Formula, Symmetry, Case, Theory, Remark, Result, observed
SbInO3, #62, -, r2SCAN, -, electron band mass 0.69 m₀, -
NaMoIn2F6, I4/mmm, -, PBEsol, -, volume 15.7 Å^3/atom, -
BS, Fmm2, -, r²SCAN+rVV10, -, volume 13.9 Å^3/atom, -
ZnCd6S2Se5, #160, -, MS0, doubtful: it includes the strain energy of another functional's geometry, formation enthalpy -0.63 eV atom⁻¹, -
Sc2O3, #61, -, PBEsol, without LO-TO splitting, maximum zone-center phonon frequency (no LO-TO splitting) 684 1/cm, "Sc2O3 (Ia-3): highest zone-centre phonon = 669 cm⁻¹ (powder, Raman)"
AlRuKH6, #149, -, HSE06, -, volume 11.4 Å^3/atom, -
AlSc3, #221, keeping the Sc3Sn lattice, HSE06, -, density of states within about 0.2 eV of the Fermi energy 1.132 states/eV per atom; average electron speed at the Fermi level 3.323 10⁵ m/s; G_Hill 38.02 GPa; Young's modulus (Voigt–Reuss–Hill average) 92.93 GPa; C11 92.86 GPa; C12 37.13 GPa, -
MgHf2Ni4Al, P-3m1, -, MACE-MPA-0 (machine-learned potential), -, G_Hill 65.29 GPa; Young's modulus (Voigt–Reuss–Hill average) 170.4 GPa; C11 223.9 GPa; C12 94.28 GPa; C13 100.9 GPa; C33 279.3 GPa, -
Al3Bi2P3S3, #25, -, PET-OMat-S (machine-learned potential), -, volume 26.3 Å^3/atom, -
CuGeF4, #15, external pressure of 3 GPa, HSE06, -, volume 13.0 Å^3/atom, -
Cu3SbS4, #215, ordered P-43m structure, r2SCAN, -, cell length a 5.372 angstrom; density 4.721 g/cc; avg. NN distance rNN 2.307 angstrom, "Cu3SbS4 (famatinite, I-42m): density = 4.52 g/cm³ (given as specific gravity)"
Al4ZnMgO8, #216, external pressure of 8 GPa, HSE06, -, calculated bandgap energy 6.77 eV, -
SnGe2Br6, #12, -, LDA, doubtful, directional harmonic mean hole mass ⟨1/mh*⟩⁻¹ 1.059 m₀, -
AlV2C, #160, -, vdW-DF-cx, doubtful: it includes the strain energy of another functional's geometry, formation enthalpy -0.58 eV atom⁻¹, "AlV2C (P63/mmc): formation enthalpy = -188.3 kJ/mol, or -0.4879 eV/atom (298 K, from measured equilibrium temperature)"
InAlPAs, Pmm2, +1.5% uniaxial strain along [001], GW (G₀W₀@LDA), -, calculated bandgap energy 1.42 eV, -
NiSr2TeO6, #87, -, r2SCAN, not the ground state, largest local magnetic moment (spin contribution) 1.696 Bohr magnetons, -